Computed values

r²SCAN+rVV10 predicts that Li2MgCdBi2 (P-4m2) has an atomic volume of 26 A^3/atom.

r²SCAN gives monoclinic Ag5 Fe3 O10 Zn2 (C2/m, #12) an atomic volume of 12 A^3/atom.

r²SCAN+rVV10 predicts that tetragonal Cl2 Cs2 I4 Th1 (I4/mmm, #139) has an atomic volume of 43 A^3/atom.

r²SCAN gives orthorhombic Co3 La2 (Cmce, #64) an atomic volume of 20 A^3/atom. As measured, it has a volume of 19.59 Å³/atom (diffraction).